[r²SCANh] AgZn2InS4 (I-4): calculated band-gap energy = 2.09 eV; vs lab value: Ag0.5In0.5ZnS2 (alloy): optical gap 1.95 eV (solid solution of ZnS and AgInS2)
[r²SCAN+U] vanadium(IV) fluoride (VF₄) (P2₁/c), element: Li: average binding energy of interstitial Li = 4.32 eV per atom, V_avg for Li intercalation = 4.32 V, volumetric swelling on lithium uptake = 2.0 %, lithium uptake in atoms per formula unit = 1, ΔE vs. competing phases (Li-filled host) = -8 meV atom⁻¹
[r²SCAN] copper dinitrate (Cu(NO₃)₂) (C2/c): calculated band-gap energy = 1.66 eV
[LDA] MgLiFrI₄ (I222), compare: mixture: volume V calculated within the local density approximation (LDA) = 40.96 A^3/atom, LDA-calculated formation enthalpy ΔHf at 0 K = -1.214 eV per atom
[r²SCAN] WNb₄Si₃ (I4/mcm): ΔHf = -0.63 eV per atom
[r²SCAN+rVV10] TlV₃O₁₂Se₂ (P6₃): theoretical density = 4.82 g cm⁻³, energy above the convex hull of competing phases = -16 meV atom⁻¹, cohesive energy = 5.01 eV per atom
[PBEsol, Reuss's bound at 300 K] Th2Pd2Sn (P4/mbm): PBEsol-calculated K_Reuss at 300 K = 111.8 GPa
[r²SCAN] Os₂Cs₂O₉ (R-3m): ΔHf = -1.24 eV per atom
[r²SCAN+U+rVV10] divanadium trioxide (V₂O₃) (C2/c): cell volume per atom = 10.1 A^3/atom; vs lab value: volume 10.01 Å³/atom (diffraction)
[PBE] Ga₅CoY (P4/mmm): theoretical density = 6.74 g cm⁻³, energy above the convex hull of competing phases = -6 meV atom⁻¹, cohesive energy = 3.65 eV per atom, electronic DOS g(EF) = 0.30 per eV per atom
[PBE] SnBa (Cmcm): calculated band-gap energy = 0.00 eV
[PBE] Mg₃B₅C (P-62m): bulk modulus B = 159 GPa
[PBE] NiMg₂H₆ (Fm-3m): cell volume per atom = 7.2 A^3/atom
[r²SCAN+U+rVV10] RuMnLiBr₆ (C2): ΔHf = -0.94 eV per atom
[r²SCAN] LiMnSO₄F (P-1): ΔHf = -2.08 eV per atom
[r²SCAN] titanium(III) phosphide (TiP) (P6₃/mmc): shear modulus = 98 GPa, modulus of elasticity in tension = 241 GPa
[r²SCAN] manganese diboride (MnB₂) (Pbam): net magnetization = 0.00 μ_B/atom; vs lab value: MnB2 (AlB2 type, P6/mmm): saturation moment per atom 0.0633 μB
[r²SCAN+D3] MgVO₄H₂ (Cc): cell volume per atom = 8.1 A^3/atom
[r²SCAN+U+rVV10 fit to orders] pyrochlore V₂Lu₂O₇: magnon bandwidth from energy mapping = 59 meV, Curie–Weiss temperature ΘCW from exchange parameters fitted to magnetic orderings = 86 K, magnon stiffness by total-energy mapping analysis = 103 meV Å²; vs lab value: Curie-Weiss temperature 97.4 K (from the high-temperature magnetic susceptibility, on a powder)
[r²SCAN+D4] CPNCl₂ (P2₁): ΔHf = -0.12 eV per atom
[HSE06] Na2CdSe2 (I-42d): cell volume per atom = 26.3 A^3/atom
[HSE06] AlCuNa₂P₂ (P-4m2): calculated band-gap energy = 1.50 eV
[a learned potential, quasi-harmonic to first order, on a structure that the potential relaxed and DFT didn't] Ta₆ZrB₄C₅ (R-3m): coefficient of linear thermal expansion parallel to c at 300 K (machine learning force field) = 5.6 ppm/°C
[r²SCAN] Th2Sn (P63/mmc): calculated band-gap energy = 0.00 eV
[r²SCAN+U] Fe₄Bi₃LaO₁₂ (R3c): cell volume per atom = 12.4 A^3/atom
[r²SCAN] Ni2In-type GaPtMn: bulk modulus B = 150 GPa
[r²SCAN] NbVO4 (P212121): ΔHf = -2.78 eV per atom
[PBE] theta-Al2O3 (C2/m): ΔHf = -2.97 eV per atom; vs lab value: Al2O3 (phase not stated): formation enthalpy -1676 kJ/mol (298.15 K)
[r²SCAN] CoNiB (P4/mbm): cell volume per atom = 8.6 A^3/atom
[PBE] sodium triborate (NaB₃O₅) (Cc), NM calculation: theoretical density = 2.35 g cm⁻³, cohesive energy = 6.30 eV per atom; vs lab value: (Na2O)0.25(B2O3)0.75 (alloy, amorphous): density 2.266 g/cm³ (annealed glass, batch composition, Archimedes in kerosene)
[r²SCAN] GaNiPu (P-62m): net magnetization = 0.00 μ_B/atom
[PBE] zirconium(IV) oxide (ZrO₂) (I4/mmm): ΔHf = -2.52 eV per atom; vs lab value: ZrO2 (phase not stated): formation enthalpy -1090 kJ/mol, or -3.78 eV/atom (298 K)